Sc8B8N3Cl (R3m) by r2SCAN => volume 11.2 Å³/atom
Y6Al2N (Fm-3m) by r2SCAN => volume 24.6 Å³/atom
CaIrSi (P4/nmm) by r2SCAN => volume 19.7 Å³/atom
Ni3Sn-type La3Al (P6_3/mmc) by r2SCAN => volume 31.0 Å³/atom
Sc2TlB3 (P-3m1) by r2SCAN => volume 13.5 Å³/atom
GeTa2O6 (Cc) by r2SCAN => volume 12.7 Å³/atom
Na2Zn3Sn2S8 (Pc) by r2SCAN => volume 23.8 Å³/atom
Cs2MgSiS4 (P2/c) by HSE06 => volume 32.6 Å³/atom
MgHg2Cd8ReS12 (P1) by r²SCAN+rVV10 => volume 24.6 Å³/atom
Ta2S (P4/nmm) by r2SCAN => volume 17.4 Å³/atom; vs experiment: Ta2S (Pbcm): volume 17.35 Å³/atom (diffraction)
Sr7W5O22 (P-1) by HSE06 => volume 15.8 Å³/atom
ScTi2Ir3 (C2/m) by PBEsol => volume 15.1 Å³/atom
SnTe8 (P3121) by r²SCAN+rVV10 => volume 31.8 Å³/atom
Li8Cd4InSn2SbTe16 (Pm) by r²SCAN+rVV10 => volume 33.2 Å³/atom
TaCoNi2 (Cmcm) by r2SCAN => volume 11.9 Å³/atom
CsCl-type ZrZn by r2SCAN => volume 18.4 Å³/atom; vs experiment: volume 18.56 Å³/atom (diffraction)